DFT results

formula & symmetry & functional & unit-cell parameter a [Å] & lattice constant c [Å] & expt. \\
\hline
YCrO4 & I41/amd & PBE & 7.173 & 6.273 & a = 7.112, c = 6.251 Å (diffraction) \\